At the PBEsol level, RuPtPdSi₃ (space group P4mm) shows a calculated energy band gap of 0.00 eV. According to CHGNet 0.3.0 (machine-learned potential), MgHg2ZnTe4 (space group P-4m2) (-0.5% uniaxial strain along [001]) has a V/N of 34.2 A^3/atom. At the PET-MAD-S 1.6+D3(BJ) (machine-learned potential) level, CI5NS2 (space group P-1) (remark: doubtful: it relaxed to a cell whose proportions differ from the given one's by over 8%; without LO-TO splitting) shows a maximum zone-center phonon frequency (no LO-TO splitting) of 1891 1/cm. According to r2SCAN, Ba₄SbO₆ (space group R3̄c) has a near-Fermi-level density of states (DOS, window half-width ≈ 0.4 eV) of 0.222 states/eV per atom. At the GW (G₀W₀@LDA) level, AlInN2 (space group P3m1) shows a calculated energy band gap of 2.01 eV. As measured, Al0.5In0.5N (alloy, wurtzite, P63mc) has an optical gap of 2.56 eV (film, sputtered on sapphire, degenerate n-type 10^20-10^21 cm-3, Burstein-Moss shifted). At the r2SCAN level, Na₂MnSnS₄ (space group I4̄) (on the lattice of Na2MnSnSe4) shows an optical reflectivity at a wavelength of 589 nm of 17.35 %, a refractive index n (λ = 589 nm) of 2.427, an absorption index k at 589 nm of 0.044, a refractive index n (λ = 193 nm) of 1.799 and an absorption index k at 193 nm of 1.292. According to HSE06+D3, CTe₂ (carbon ditelluride) (space group Pbcn) (at 0.5 GPa) has a calculated minimum vertical band gap of 1.353 eV. According to PBEsol, rhombohedral barium bismuthate (space group R3̄) has a density of 7.989 g/cm³, an average nearest-neighbor distance ⟨dNN⟩ of 2.260 Å, a lattice constant a of 6.181 Å, a lattice parameter c of 14.87 Å and a shortest Bi nearest-neighbor distance of 2.137 Å. Measurements on BaBiO3 (R-3) find a = 6.179, c = 15.039 Å (diffraction). Measurements on BaBiO3 (orthorhombic) find a density of 7.88 g/cm³. At the r2SCAN level, LaRu₂AsP (space group I4mm) shows a lowest zone-centre optic mode frequency (negative when imaginary) of 88.77 1/cm. At the r2SCAN level, In₄Ta₂O₁₁ (space group P1̄) shows an effective mass of electrons of 0.36 mₑ. According to r2SCAN, Al₂TiO₅ (aluminum titanate) (space group Pnnm) (at 10 GPa) has an effective mass of electrons of 2.11 mₑ. At the PBEsol level, RbKHgSb (space group F4̄3m) shows a formation enthalpy of -0.25 eV per atom. At the DD-r²SCANH level, HgZnO₂ (space group R3̄m) (-1.6% biaxial strain in the (10-10) plane) (remark: doubtful: a label or description may not fit the structure that was computed) shows a calculated energy band gap of 2.81 eV. At the HSE06 level, MgSc2Fe (space group P4/mmm) (+1% biaxial strain in the (001) plane) shows an energy relative to the unstrained structure of 1.732 meV/atom and an average in-plane stress (tensile positive) of 1.554 GPa. According to PBE0-1/3, CsBe4As3 (space group P4/mmm) has a calculated energy band gap of 2.17 eV. According to PET-OMAD-S (machine-learned potential), In8AsP3Sb4 (space group C2) has a formation enthalpy of -0.12 eV per atom.